Calculated properties

BiAcBa2O6 [R-3]; hybrid DFT (HSE06); calculated Eg: 3.56 eV
RbF3 [R-3m]; DFT (r2SCAN); calculated density: 2.45 g/cm3; formation energy ΔEcp relative to the most competing phases: 43 meV/atom; cohesive energy Ec: 2.36 eV/atom
CuRhO(PO4) [C2/c]; r2SCANh; calculated minimum direct band gap: 2.42 eV; calculated density: 5.36 g/cm3
SnPbEu6O2 [P4/mmm]; DFT (r2SCAN); calculated density: 8.35 g/cm3; formation energy ΔEcp relative to the most competing phases: 0 meV/atom; cohesive energy Ec: 4.20 eV/atom; N(EF): 0.43 per eV per atom
AlZnBa [Pnma]; DFT (LDA); atomic volume: 23.7 Å³ per atom
LaAcMo2N6 [R3]; DFT (r2SCAN); calculated density: 7.91 g/cm3; formation energy ΔEcp relative to the most competing phases: -1 meV/atom; cohesive energy Ec: 5.83 eV/atom
Ag3SbS3 [P6_3]; r2SCAN+rVV10; magnetic moment per atom: 0.00 μ_B/atom
CuKI3 [C2/m]; DFT (r2SCAN); calculated density: 4.32 g/cm3; formation energy ΔEcp relative to the most competing phases: 37 meV/atom; cohesive energy Ec: 2.44 eV/atom
Ag4SiO4 [P4_2/nmc], NM calculation; DFT (r2SCAN); calculated density: 5.01 g/cm3; cohesive energy Ec: 4.08 eV/atom
NaCsTe [P4/nmm]; r2SCAN+rVV10; magnetic moment per atom: 0.00 μ_B/atom
Cr2O5 [C2/m]; r2SCAN+U; formation energy from the elements: -1.72 eV/atom
PtBaSi3 [I4mm]; r2SCAN+rVV10; formation energy from the elements: -0.66 eV/atom
PbCsI3 [P2_1/m]; r2SCAN+rVV10; formation energy from the elements: -1.14 eV/atom [experimental value: PbCsI3 (Pnma): formation enthalpy -538.9 kJ/mol (solution calorimetry in DMSO)]
SrRaI4 [P2_1/m]; HSEsol; calculated Eg: 4.20 eV
IrCsSe2 [R-3m]; r2SCAN+rVV10; calculated density: 8.01 g/cm3; formation energy ΔEcp relative to the most competing phases: 20 meV/atom; cohesive energy Ec: 4.18 eV/atom
Cs2LiYBi2 [P-4m2], start: HSE06; G0W0@HSE06; minimum direct G0W0 band gap (HSE06 starting point): 2.33 eV; Eg^dir − Eg (HSE06+G0W0): 0.08 eV
Cs2PdAs2 [Cmcm]; r2SCAN+rVV10, from the elastic constants; longitudinal sound velocity vl (polycrystalline average): 2.64 km/s; shear-wave speed in the polycrystal: 1.42 km/s; elastic Debye temperature: 145 K
Cs2NaSbBr6 [Fm-3m]; HSEsol; calculated Eg: 3.11 eV
Bi4Ni3Th3 [I-43d]; DFT (PBE); calculated density: 11.92 g/cm3; cohesive energy Ec: 4.98 eV/atom
Pt2ScNa [Fm-3m]; DFT (r2SCAN); formation energy from the elements: -0.75 eV/atom
Heusler Co2TiSn [Fm-3m]; hybrid DFT (HSE06); calculated Eg: 0.00 eV
Be14Ni3Sc2 [R-3m]; DFT (r2SCAN); atomic volume: 9.9 Å³ per atom
AlLa2Ge2 [Amm2]; DFT (r2SCAN); current spin polarization P (majority minus minority): 12 %
BaSiOSe2 [P2_12_12_1]; DFT (PBE); calculated density: 4.28 g/cm3; formation energy ΔEcp relative to the most competing phases: 22 meV/atom; cohesive energy Ec: 4.81 eV/atom
Fe2GeN3 [C2221]; DFT (r2SCAN); atomic volume: 11.2 Å³ per atom
VI2 [R-3m]; r2SCAN+rVV10; calculated density: 5.27 g/cm3; formation energy ΔEcp relative to the most competing phases: -164 meV/atom; cohesive energy Ec: 3.47 eV/atom [experimental value: VI2 (P-3m1): density 5 g/cm³ (273 K), cohesive energy 3.4 eV per atom (heats of formation)]
LiBF4 [Cmcm]; DFT (r2SCAN); electronic dielectric permittivity εel (r2SCAN meta-GGA): 1.79
PdZrHf [P4/nmm]; DFT (r2SCAN); atomic volume: 19.6 Å³ per atom
LiBO2 [Pna2_1]; hybrid DFT (HSE06); magnetic moment per atom: 0.00 μ_B/atom
CrMnCsI6 [Cmcm]; DFT (r2SCAN); calculated Eg: 0.00 eV
OsK2O2Cl4 [I4/mmm]; DFT (PBE); atomic volume: 25.6 Å³ per atom [experimental value: volume 23.76 Å³/atom (diffraction)]
FeMn5Y3 [P1]; DFT (r2SCAN); formation energy from the elements: -0.03 eV/atom